formula & symmetry & case & functional & remark & result & experimental value \\
\hline
SmCoGa$_5$ intermetallic & #123 & - & r2SCAN & - & heat of formation -0.45 eV/atom & - \\
AgCdSb & F-43m & (210) surface & r2SCAN+rVV10 & - & specific surface energy 0.74 J m⁻² & - \\
Sr$_2$Pd$_{12}$Ga$_7$ intermetallic & #174 & (21-31) surface & r2SCAN & - & specific surface energy 1.18 J m⁻² & - \\
Rb2SrNb2O7 & Fmm2 & - & HSE06 & - & computed band-gap energy 3.24 eV & - \\
CeAsO & #139 & (102) surface & r2SCAN & - & specific surface energy 0.82 J m⁻² & - \\
copper ruthenium oxide (CuRuO$_4$) & #109 & - & r2SCAN & the crystal is unstable & decomposition energy per O$_2$ released -0.89 eV per molecule & - \\
InGaAsP & #160 & (01-18) surface & r2SCAN & - & specific surface energy 0.61 J m⁻² & - \\
indium titanium nitride (InTi$_3$N$_2$) & #194 & - & r2SCAN & - & heat of formation -1.45 eV/atom & - \\
lanthanum nickel phosphide (LaNi$_2$P$_2$) & #139 & - & r2SCAN & - & volume 16.0 Å³ per atom & volume = 15.47 Å³/atom (diffraction) \\
scheelite lutetium orthovanadate & - & ion: Cu, by: interstitial, directions: 1 & r2SCAN (on a learned potential's structures, which DFT didn't relax again where its forces were small, with any size correction from that potential's own relaxations) & - & E$_m$ (Cu_i, lowest-barrier path) 1.352 eV & - \\
magnesium tantalum nitride (Mg$_2$TaN$_3$) & #12 & (10-1) surface & r2SCAN & - & specific surface energy 1.26 J m⁻² & - \\
In$_2$AsS & #123 & - & r2SCAN+rVV10 & - & heat of formation -0.46 eV/atom & - \\